MnNa$_{3}$H$_{6}$ (R$\bar{3}$) (-2.4% (11$\bar{2}$0) biaxial strain) was studied in PBEsol+SOC, where its largest single-site spin moment (m$_{max}$) equals 2.092 Bohr magnetons and its maximum absolute m$_{orb}$ over all atomic sites equals 0.077 Bohr magnetons.
Experimentally, CoC2N2S2 (C2/m) at ambient pressure has an ordered moment of 3.018 μB (for Co, 1.5 K, powder neutron diffraction). CoC$_{2}$N$_{2}$S$_{2}$ (C2/m) (pressure: 1 GPa) was studied in HSE06, where its largest single-site spin moment (m$_{max}$) equals 2.567 Bohr magnetons.